[PBE] Al2 Hf1 O6 Sr1 (#44), +0.8% biaxial strain in the (001) plane: lattice constant a = 5.420 Å, lattice constant b = 7.569 Å, lattice constant c = 5.227 Å, density = 6.444 g/cm³, mean distance to the nearest neighbour = 1.973 Å, shortest distance from Sr to its first shell of neighbours = 2.319 Å
[PBE] ilmenite TiFeO3 (#148), +1% biaxial strain in the (0001) plane: lattice constant a = 5.141 Å, lattice constant c = 13.96 Å, density = 4.730 g/cm³, mean distance to the nearest neighbour = 1.947 Å, shortest distance from Ti to its first shell of neighbours = 1.916 Å, longest distance from Ti to its first shell of neighbours = 2.104 Å [measured: unstrained TiFeO3 (E2_2, R-3): a = 5.09, c = 14.06 Å; unstrained TiFeO3 (ilmenite, R-3): density = 4.7 g/cm³ (specific gravity)]
[PBEsol] 3R-calcium disilicide: lattice constant a = 3.811 Å, lattice constant c = 15.68 Å, density = 2.430 g/cm³, mean distance to the nearest neighbour = 2.624 Å [measured: a = 3.825, c = 15.882 Å (3-layer polytype, powder X-ray diffraction); CaSi2 (C12, R-3m): density = 2.5 g/cm³]
[PBEsol] F6 Fe2 Li1 Na1 (#38), -1% uniaxial strain along [001]: lattice constant a = 7.456 Å, lattice constant b = 2.832 Å, lattice constant c = 10.08 Å, density = 3.991 g/cm³, mean distance to the nearest neighbour = 2.068 Å, shortest distance from Fe to its first shell of neighbours = 2.047 Å
[PBE] Ir1 Pt1 W2 (#25): lattice constant a = 2.775 Å, lattice constant b = 4.493 Å, lattice constant c = 4.918 Å, density = 20.45 g/cm³, mean distance to the nearest neighbour = 2.756 Å
[PBEsol] Br6 Cd1 Cs2 Pb1 (#225): lattice constant a = 11.34 Å, density = 4.853 g/cm³, mean distance to the nearest neighbour = 3.010 Å, shortest distance from Br to its first shell of neighbours = 2.736 Å, longest distance from Br to its first shell of neighbours = 2.933 Å
[PBEsol] Ba3 O9 Ti2 Zr1 (#99): lattice constant a = 4.064 Å, lattice constant c = 12.17 Å, density = 6.138 g/cm³, mean distance to the nearest neighbour = 2.151 Å, shortest distance from O to its first shell of neighbours = 1.873 Å, longest distance from O to its first shell of neighbours = 2.069 Å
[PBEsol] Sb2RuAlO6 (C2/m), at 12 GPa: lattice constant a = 5.602 Å, lattice constant b = 5.217 Å, lattice constant c = 7.440 Å, density = 7.157 g/cm³, mean distance to the nearest neighbour = 1.911 Å, shortest distance from Al to its first shell of neighbours = 1.798 Å